DFT results

Formula	Symmetry	Case	Method	Remark	Result	measured
Ba2Au4ZnGaIn2	C222, #21	+2% biaxial strain in the (001) plane	optB88-vdW	-	energy difference ΔE with respect to the unstrained lattice 4.474 meV atom⁻¹; avg. in-plane stress (+ = tension) 1.508 GPa	-
SrAg2Te2	P-3m1, #164	-	DFT-LDA	without LO-TO splitting	highest optical phonon frequency at Γ 137 cm-1	-
InAlGaP2Sb	Cm, #8	-	hybrid DFT (HSE06)	-	cell volume per atom 24.9 Å3/atom	-
Zn3InAlS6	R3m, #160	on the lattice of Zn3GaAlS6	HISS	-	calculated energy band gap 1.23 eV	-
perovskite Ti3AlC	-	-	PET-OMAD-S (machine-learned potential)	-	ν_VRH 0.244; polycrystalline longitudinal sound velocity 7.965 km/s; shear sound speed (polycrystalline) 4.636 km/s; elastic Debye temperature θD 632.5 K	Poisson's ratio 0.25 (powder)
ordered MgTe0.5Se0.5	P-4m2, #115	-	DFT (PBEsol)	-	shear sound speed (polycrystalline) 1.911 km/s; elastic Debye temperature θD 207.0 K	-
Cd3PbSe4	R3m	on the lattice of Cd3HgSe4	optB88-vdW	-	calculated direct gap Eg,dir 1.181 eV	-
TaWTi2C4	Pmm2, #25	-	DFT (PBEsol)	-	cell volume per atom 10.7 Å3/atom	-
NiAuCu2Sn8	I4/mmm	-	DFT (PBEsol)	-	cell volume per atom 22.1 Å3/atom	-
In3Ga2As4P	Cm	-	DFT (r2SCAN)	-	density 5.300 g cm⁻³; average nearest-neighbor distance 2.492 Å; lattice constant a 21.64 Å; b-axis length 4.149 Å; c 5.909 Å; lattice angle β of the conventional cell 105.8 deg	-
BaSr3Co2Pd2N2	Fmmm, #69	-	DFT (r2SCAN)	without LO-TO splitting	highest optical phonon frequency at Γ 838 cm-1	-
CaRuPb2O6	R-3, #148	-	hybrid DFT (HSE06)	-	magnetization M 0.20 Bohr magnetons per atom	-